* Zn2ZrO4 (P4122, No. 91): r²SCAN V/N 11.8 Å^3/atom
* LiGdHfO4 (Pnma, No. 62): r²SCAN+rVV10 V/N 12.8 Å^3/atom
* Ga2GeO5 (Pmmn, No. 59): r²SCAN+U V/N 10.6 Å^3/atom
* La3SbO3 (C2/m, No. 12): r²SCANh V/N 22.1 Å^3/atom; vs measured: volume 22.02 Å³/atom (293 K, diffraction)
* SrMoSiO6 (P-1, No. 2): r²SCAN V/N 15.2 Å^3/atom
* Sr2LaCoO5 (C2): r²SCAN+U V/N 14.4 Å^3/atom
* CuCoIn2Se5 (P1, No. 1): r²SCAN+rVV10 V/N 23.1 Å^3/atom
* LiSi2N3 (Cmc21): PBE0 V/N 9.7 Å^3/atom